compound  symmetry  system  theory  result  measured
trigonal Ga2NAs  P3m1  oxygen on the arsenic site (site 1 of 2), 1 in 8  PBE  lattice constant a 3.506 Å; lattice constant c 12.38 Å; mean distance from the doped site to its 4 nearest neighbours 2.076 Å; change in volume per atom -5.257 %  -
trigonal Mo2SSeTe2  P3m1  -  PBE+D3(BJ)  lattice constant a 3.348 Å; lattice constant c 13.05 Å  -
tetragonal ordered Ge0.5Si2.5N4  I-4  -  PBE  lattice constant a 6.539 Å; lattice constant c 6.589 Å  -
rhombohedral ordered In0.8Al0.2As  R3m  -  PBE  lattice constant a 4.313 Å; lattice constant c 52.80 Å; density 5.042 g/cm³; mean distance to the nearest neighbour 2.614 Å; shortest distance between two atoms 2.478 Å  -
CsSi  I41/acd  Rb substituting for Cs (12-fold site), 1 in 16  PBEsol  lattice constant a 11.17 Å; lattice constant c 18.20 Å; mean distance from the doped site to its 12 nearest neighbours 3.784 Å; change in volume per atom -0.528 %  -
rhombohedral CeZrO2S2  R3m  -  PBE+D3(BJ)  lattice constant a 3.778 Å; lattice constant c 26.36 Å  -
LaFeNi4  P-6m2  Co substituting for Ni (6-fold site), 8.33% Co  PBEsol  lattice constant a 4.950 Å; lattice constant c 3.926 Å; mean distance from the doped site to its 6 nearest neighbours 2.429 Å; change in volume per atom -0.018 %  -
rhombohedral NaSbSSe  R3m  -  PBE  lattice constant a 4.065 Å; lattice constant c 20.82 Å; density 4.276 g/cm³; mean distance to the nearest neighbour 2.855 Å; shortest distance between two atoms 2.808 Å  -
tetragonal Mg2SnSiN4  I-4  germanium on the tin site, 1 in 4  PBEsol  lattice constant a 4.700 Å; lattice constant c 8.642 Å; mean distance from the doped site to its 4 nearest neighbours 1.883 Å; change in volume per atom -2.209 %  -
tetragonal TiHf2C2N  I4mm  -  r²SCAN  lattice constant a 3.184 Å; lattice constant c 13.57 Å  -
trigonal TiTaNbC3  P3m1  -  PBE  lattice constant a 3.140 Å; lattice constant c 7.663 Å  -
tetragonal Ag3Al4  I4/mmm  gold on the silver site (next to 12 Ag), 16.7% Au  r²SCAN  lattice constant a 2.848 Å; lattice constant c 28.38 Å; mean distance from the doped site to its 12 nearest neighbours 2.921 Å; change in volume per atom 0.124 %  -
α-tantalum hemicarbide  P-3m1  -  PBEsol  lattice constant a 3.095 Å; lattice constant c 4.921 Å; density 15.21 g/cm³; mean distance to the nearest neighbour 2.178 Å; shortest distance between two atoms 2.178 Å  a = 3.097, c = 4.94 Å, density 15 g/cm³
rhombohedral HfNCl (hafnium nitride chloride)  R-3m  carbon on the nitrogen site, under +1.6% of biaxial strain in the (0001) plane (on the ordered crystal's own axes), 1 in 8  PBE+D3(BJ)  lattice constant a 3.631 Å; lattice constant c 27.44 Å; mean distance from the doped site to its 4 nearest neighbours 2.185 Å; change in volume per atom 0.350 %  -
Sr2PtAgAs2  P-6m2  -  PBEsol  lattice constant a 4.337 Å; lattice constant c 8.729 Å; density 7.335 g/cm³; mean distance to the nearest neighbour 2.764 Å; shortest distance between two atoms 2.504 Å  -
PdAg3  -  (100)-oriented slab, about 10 Å thick  PBE  lattice constant a 4.121 Å; lattice constant b 8.057 Å; mean distance to the nearest neighbour 2.841 Å; height between the outermost atoms 8.253 Å  -
orthorhombic ordered TaAs0.5P0.5  Imm2  -  PBE  lattice constant a 3.381 Å; lattice constant b 3.421 Å; lattice constant c 11.60 Å; density 11.58 g/cm³; mean distance to the nearest neighbour 2.561 Å; shortest distance between two atoms 2.532 Å  -
TaSSe  P3m1  As substituting for Se (site 4 of 4), 25% As  PBE+D3(BJ)  lattice constant a 3.321 Å; lattice constant c 24.96 Å; mean distance from the doped site to its 3 nearest neighbours 2.779 Å; change in volume per atom -1.249 %  -
tetragonal SrAgSeF  P4/nmm  -  PBE  lattice constant a 4.202 Å; lattice constant c 9.365 Å; density 5.893 g/cm³; mean distance to the nearest neighbour 2.657 Å; shortest distance between two atoms 2.522 Å  a = 4.165 Å
InAlO3  Cm  -  PBEsol  lattice constant a 12.06 Å; lattice constant b 3.141 Å; lattice constant c 5.920 Å; β of the conventional cell 96.31 °  -
InGaP2  Pmn21  under -2.25% of biaxial strain in the (001) plane  PBE  lattice constant a 3.953 Å; lattice constant b 7.944 Å; lattice constant c 5.848 Å  -
trigonal ordered In0.25Ga0.75Se  P3m1  chlorine on the selenium site (site 3 of 4), 1 in 16  PBE+D3(BJ)  lattice constant a 3.852 Å; lattice constant c 16.03 Å; mean distance from the doped site to its 3 nearest neighbours 2.614 Å; change in volume per atom 0.402 %  -
RuNiGeSi  P21  -  r²SCAN  lattice constant a 4.643 Å; lattice constant b 4.645 Å; lattice constant c 4.707 Å  -
rhombohedral Ge7Si5  R3  -  r²SCAN  lattice constant a 6.789 Å; lattice constant c 19.43 Å  -